Simulation summary

Calculations on Ag2MoO4 (Fd-3m) with r²SCAN yield a formation energy of -1.3 eV/atom. In experiments on it, the formation enthalpy is -840.6 kJ/mol (298.15 K). Calculations on 1T-nickel ditelluride (P-3m1, trigonal) with PBE+D3 (remark: D3 may have made this false) yield a volume of 22 Å³/atom. When it is measured, the volume is 22.94 Å³/atom (diffraction). With RPBE, we obtain for monoclinic CaTe2O5 (P2_1/c, monoclinic) (remark: of the electrons alone, at long wavelengths) a refractive index of 1.83 and a birefringence of 0.197. Calculations on cubic lutetium sesquioxide with PBE0 yield an elastic constant C33 of 245 GPa, an elastic constant C44 of 83.7 GPa and an elastic constant C66 of 83.7 GPa. Calculations on monoclinic SrHI3O9 (P2_1/c, monoclinic) with r2SCAN+D3 yield a lattice constant a of 7.045 Å, a lattice constant b of 15.909 Å, a lattice constant c of 7.321 Å and a cell angle β of 93.51 degrees. Calculations on L12 Mn3Ir (Pm-3m) with HSE06 yield a magnetic moment of 1.0 μB/atom. Calculations on monoclinic indium tribromide (C2/m, monoclinic) with r2SCAN+D4 yield a calculated band gap of 3.1 eV. With PBE, we obtain for orthorhombic trinickel boride (Pnma, orthorhombic) a formation energy of -0.3 eV/atom. As measured, it has a formation enthalpy of -88.9 kJ/mol, or -0.23 eV/atom (orthorhombic, 298 K). Calculations on marcasite ruthenium diphosphide with B3LYP yield a calculated least direct gap of 2.12 eV. Calculations on Rb2CO3 (P21/c) with PBEsol yield a calculated least direct gap of 3.49 eV. With LC-ωPBE, we obtain for pyrochlore Y2Ti2O7 (Fd-3m) (on the r2SCAN structure) a calculated band gap of 9.8 eV. Calculations on hexagonal close-packed osmium with HSE06 yield a bulk modulus of 457 GPa. Experimentally, it has a bulk modulus of 390 GPa (polycrystal, pressure derivative fixed at 4, hydrostatic-equivalent angle 54.7 deg, radial X-ray diffraction). Calculations on tetragonal barium molybdate(VI) with r²SCAN yield a volume of 17 Å³/atom. As measured, it has a volume of 16.67 Å³/atom (298 K, diffraction). With r2SCANh, we obtain for monoclinic Li2SO4·H2O (P2_1, monoclinic) a calculated least direct gap of 7.44 eV. Calculations on Pb3O4 (P42/mbc) with revPBE yield a volume of 21 Å³/atom. When Pb3O4 (P42/mbc) is measured, the volume is 18.20 Å³/atom (293 K, diffraction). With r2SCAN+D3, we obtain for monoclinic K3Ta2AsSe11 (Cc, monoclinic) a formation energy of -0.9 eV/atom. Calculations on orthorhombic Pd3Si (Pnma, orthorhombic) with PBE0 yield a lattice constant a of 5.849 Å, a lattice constant b of 7.558 Å and a lattice constant c of 5.233 Å. In the lab, it shows a = 5.735, b = 7.555, c = 5.26 Å (diffraction, on the paper's own axes). Calculations on NdFeO3 (Pnma) with r2SCAN+D3 (remark: 4f moments left out) yield a spin moment of Fe of 3.79 μB. When it is measured, the ordered moment is 4.6 μB (orthorhombic perovskite, for Fe, neutron diffraction). With r2SCAN+D3, we obtain for cubic niobium(III) nitride (Fm-3m, cubic) an elastic constant C33 of 733 GPa, an elastic constant C44 of 74.8 GPa and an elastic constant C66 of 74.8 GPa. Experiment gives it a C44 of 117 GPa (295 K, neutron scattering). With LDA, we obtain for monoclinic HfO2 (P21/c) a formation energy of -3.9 eV/atom. Experiment gives it a formation enthalpy of -1144.7 kJ/mol (monoclinic, 298 K). With r2SCAN+D4, we obtain for orthorhombic iron(III) oxychloride (Pmmn, orthorhombic) an elastic constant C33 of 29.7 GPa, an elastic constant C44 of 11.4 GPa and an elastic constant C66 of 56.1 GPa. With r2SCANh, we obtain for stibiocolumbite (NbSbO4) an electronic permittivity of 5.27. Calculations on PrB6 (Pm-3m) with r2SCAN+D4 yield a lattice constant a of 4.130 Å. As measured, PrB6 (Pm-3m) has a = 4.134 Å (polycrystal). Calculations on rock-salt caesium fluoride (Fm-3m, cubic) with LDA (remark: of the electrons alone, at long wavelengths) yield a refractive index of 1.59 and a birefringence of 0.000. In the lab, it shows a refractive index of 1.478 (291 K). With r2SCAN+D3, we obtain for orthorhombic yttrium(III) fluoride a formation energy of -4.5 eV/atom. When it is measured, the formation enthalpy is -1718.8 kJ/mol, or -4.4535 eV/atom (298 K). Calculations on orthorhombic BaLa2In2S7 (Pbam, orthorhombic) with r²SCAN yield a lattice constant a of 11.701 Å, a lattice constant b of 12.516 Å and a lattice constant c of 4.096 Å. Calculations on tetragonal LuAg2 (I4/mmm, tetragonal) with vdW-DF3-opt2 yield a volume of 20 Å³/atom. With r2SCAN+rVV10, we obtain for monoclinic caesium bismuth telluride (C2/m, monoclinic) a formation energy of -0.4 eV/atom. Calculations on tetragonal Tl4CdI6 (P4/mnc, tetragonal) with BEEF-vdW yield a formation energy of -0.7 eV/atom. With PBE+D3, we obtain for orthorhombic perovskite terbium orthoferrite (remark: of the electrons alone, at long wavelengths) a refractive index of 3.47 and a birefringence of 0.224. Calculations on LiF (Fm-3m) with revPBE+D3 yield a formation energy of -3.0 eV/atom. Experimentally, it has a formation enthalpy of -147.45 kcal/mol (single crystal, 298.15 K). With HSEsol, we obtain for rhombohedral Na3Li(SO4)2·6H2O (R3c, rhombohedral) a formation energy of -1.5 eV/atom.